[MACE-MPA-0 (machine-learned potential)] Ti2Pb2P3Cl3 (P-6m2), at 0.5 GPa: volume per atom = 21.3 A^3/atom
[PBEsol] Ga2InScO6 (R3), +1.5% biaxial strain in the (0001) plane, other dimensions held: energy relative to the unstrained structure = 6.416 meV per atom, average in-plane stress (tensile positive) = 6.952 GPa
[PBE] GaAlAsSb (R3m), -1% biaxial strain in the (0001) plane: a = 4.181 Å, c-axis lattice parameter = 20.86 Å, volumetric mass density = 4.629 g cm⁻³, mean nearest-neighbour distance = 2.537 Å, shortest Sb–neighbor distance in the first coordination shell = 2.612 Å, maximum first-shell Sb–neighbour separation r_max = 2.690 Å
[r²SCAN] B2 GaNi (Pm-3m): volume per atom = 11.9 A^3/atom [measured: volume = 12.09 Å³/atom (diffraction)]
[r²SCAN] ordered W0.25Mo0.75 (Cmmm): electronic density of states near the Fermi level (within about 0.2 eV) = 0.541 states/eV per atom, mean Fermi velocity ⟨vF⟩ = 7.621 10⁵ m/s
[PBE] Ni3Pt4CoSi8 (Pm), +2.4% uniaxial strain along [001]: electronic density of states near the Fermi level (within about 0.4 eV) = 0.294 states/eV per atom, energy relative to the unstrained structure = 4.342 meV per atom, uniaxial tensile stress (negative in compression) = 4.207 GPa
[MACE-MPA-0 (machine-learned potential)] ordered Cd0.5Zn0.5S (P3m1), +3% biaxial strain in the (10-10) plane: volume per atom = 23.9 A^3/atom
[AM05] WRuO4 (Cmmm): electronic density of states near the Fermi level (within about 0.2 eV) = 0.500 states/eV per atom
[PBE] Ti6Mn2BC4 (R-3m): volume per atom = 12.1 A^3/atom
[PBE] Hg2SSe (P3m1), -2.25% biaxial strain in the (0001) plane, other dimensions held: lowest ω_opt(Γ) (< 0 if imaginary) = 18.75 cm-1
[r²SCAN] Nb2SiN (P4/mmm), +0.75% shear strain between [110] and [001]: electronic density of states near the Fermi level (within about 0.2 eV) = 0.576 states/eV per atom, mean Fermi velocity ⟨vF⟩ = 5.831 10⁵ m/s, energy relative to the unstrained structure = 0.190 meV per atom, tangential stress = 0.573 GPa
[PBEsol] NiK2O2 (I4/mmm): lowest ω_opt(Γ) (< 0 if imaginary) = 91.02 cm-1
[HSE03] PtHfS4, two-dimensional structure, +0.5% biaxial strain in its plane: calculated energy gap = 1.48 eV
[revPBE] VWS4, two-dimensional structure: calculated energy gap = 0.00 eV
[r²SCAN] rock-salt CrN (Fm-3m) (remark: not the ground state; doubtful): volume per atom = 9.2 A^3/atom [measured: volume = 8.92 Å³/atom (diffraction)]
[WC] TaMoN2 (P-6m2): electronic density of states near the Fermi level (within about 0.2 eV) = 0.512 states/eV per atom, mean Fermi velocity ⟨vF⟩ = 3.597 10⁵ m/s